- Mg2Sn4S5Se (Pmm2): HSE V/N 23.0 A^3/atom
- ordered Rb0.5K0.5HCl2 (I422): PET-OMat-S+D3(BJ) (machine-learned potential) V/N 24.8 A^3/atom
- Na4OBrI (I4mm): GGA-PBEsol V/N 22.9 A^3/atom
- NaSr2InI2Br4 (P1), at 1 GPa: MACE-MPA-0 (machine-learned potential) V/N 38.6 A^3/atom
- AgSbS (C2/m), under an applied pressure of 4.5 GPa: GGA-PBEsol V/N 20.8 A^3/atom
- CrB-type vanadium monoboride: r2SCAN+D3(BJ) V/N 8.8 A^3/atom; vs experiment: volume = 9.43 Å³/atom (diffraction)
- Ag2Zn2TeO6 (C2/m), under an applied pressure of 4 GPa: OFR2 V/N 13.0 A^3/atom
- BaZnGe (P63/mmc), +1.6% equibiaxial strain in (0001): HSEsol V/N 27.5 A^3/atom; vs experiment: unstrained BaZnGe (P63/mmc): volume = 27.68 Å³/atom (diffraction)
- zinc blende cadmium sulfide (F-43m), +1% equibiaxial strain in (110): GGA-PBEsol V/N 25.0 A^3/atom; vs experiment: unstrained CdS (F-43m): volume = 24.81 Å³/atom (diffraction)
- zinc blende beryllium oxide, under an applied pressure of 8 GPa: vdW-DF3-opt1 V/N 6.6 A^3/atom; vs experiment: BeO (P63mc) at ambient pressure: volume = 6.90 Å³/atom (diffraction)
- rock-salt SrS (Fm-3m), -0.8% uniaxial strain along [111]: AM05 V/N 27.1 A^3/atom; vs experiment: unstrained SrS (Fm-3m): volume = 27.26 Å³/atom (diffraction)
- Na3In3Se4S2 (C2/m): r²SCAN V/N 23.2 A^3/atom
- MnFeCo2Ni6 (Pm): HSE (remark: doubtful: the cell isn't fully relaxed) V/N 12.0 A^3/atom
- Al3Ga2NPAs3 (Cm): r²SCAN V/N 19.5 A^3/atom
- CaPtAs2O8 (C2/m): vdW-DF3-opt1 V/N 12.9 A^3/atom
- silicon diselenide (SiSe2) (P21/c): r2SCAN+D4 V/N 26.8 A^3/atom; vs experiment: SiSe2 (Ibam): volume = 28.28 Å³/atom (diffraction)
- Ca2Pd2Li (Immm): r²SCAN V/N 21.4 A^3/atom
- Ga7As6Sb (R3m): r²SCAN V/N 23.6 A^3/atom
- Cu2In2B (Immm): GGA-PBEsol V/N 14.9 A^3/atom
- cubic Y2O3 (Ia-3): HSE V/N 14.8 A^3/atom; vs experiment: volume = 14.87 Å³/atom (diffraction)
- YNi3Au2 (P6/mmm): r2SCAN+rVV10 V/N 15.8 A^3/atom
- Ba9Te2Se (C2/m): r²SCAN V/N 57.6 A^3/atom
- LiZrPdGa (I-4m2): r2SCAN+D3(BJ)-ATM V/N 15.5 A^3/atom
- ScAuS2 (R3m): r²SCAN V/N 20.6 A^3/atom
- CaTiSb2 (R3m): MS0 V/N 26.6 A^3/atom
- SrBr2 (P42/mnm): HSE V/N 39.7 A^3/atom; vs experiment: SrBr2 (P4/n): volume = 32.08 Å³/atom (diffraction)
- LaScO3 (P63/mmc): r2SCAN+rVV10 V/N 15.0 A^3/atom; vs experiment: LaScO3 (Pnma): volume = 13.31 Å³/atom (diffraction)
- Co3IrSb4Te4 (R3): LDA+U V/N 19.8 A^3/atom
- TiNb2AlC2 (P63/mmc): GGA-PBEsol V/N 12.8 A^3/atom
- Pd9Ag2Au (P-3m1): N12 V/N 15.3 A^3/atom
- Ga2Te5 (Cmc21): PET-OMat-S+D3(BJ) (machine-learned potential) V/N 31.0 A^3/atom
- wurtzite zinc telluride, under an applied pressure of 1 GPa: r²SCAN V/N 28.0 A^3/atom; vs experiment: ZnTe (P63mc) at ambient pressure: volume = 27.59 Å³/atom (diffraction)